{"formula": "BiRbSTe", "sg": "R3m", "xc": "hybrid DFT (HSE06)", "calculated lowest direct band-gap energy E_dir [eV]": 2.038, "orientationally averaged effective hole mass (harmonic average) [m_e]": 0.868}
{"formula": "S6Sn2Ti", "sg": "P-31m", "case": "in the unit cell of HfSn2S6", "xc": "HSEsol", "calculated lowest direct band-gap energy E_dir [eV]": 1.037}
{"formula": "AlLa2O6Sc", "sg": "R-3", "xc": "QSGW", "calculated lowest direct band-gap energy E_dir [eV]": 7.268, "median optical excitation energy [eV]": 11.50}
{"formula": "orthorhombic inverse perovskite Ca3OSi", "sg": "Pnma", "xc": "HSEsol", "calculated lowest direct band-gap energy E_dir [eV]": 0.589, "expt.": "band gap 0.87 eV (powder, diffuse reflectance)"}